Computed values

crystal  space group  system  functional  remark  result  observed
B1 AlN  -  -  HSE06+D3(BJ)  -  calculated Eg^dir 7.179 eV  AlN (F-43m): smallest direct gap = 5.93 eV (film, spectroscopic ellipsometry)
O8SiSn3  R-3  +1% biaxial strain in the (0001) plane, other dimensions held  PBEsol  doubtful  hole eff. mass (directional harmonic avg.) 2.442 m_e  -
indium aluminum nitride In3AlN4  P3m1  -  LAK  -  calculated bandgap energy 0.8 eV  -
Au  Fm-3m  -  LDA  -  C44 47.40 GPa; Poisson's ratio from the Hill-averaged bulk and shear moduli 0.428; longitudinal wave velocity of the polycrystalline aggregate 3.315 km s⁻¹; polycrystalline transverse sound velocity 1.174 km s⁻¹; Debye temperature from elastic constants 155.1 K  C44 = 42.4 GPa (cubic, 298 K), Poisson's ratio = 0.42, longitudinal speed of sound = 3240 m/s (293 K, hard-drawn), transverse speed of sound = 1.2 km/s (polycrystal, 295 K), Debye temperature = 165 K (fcc, 0 K, calorimetric)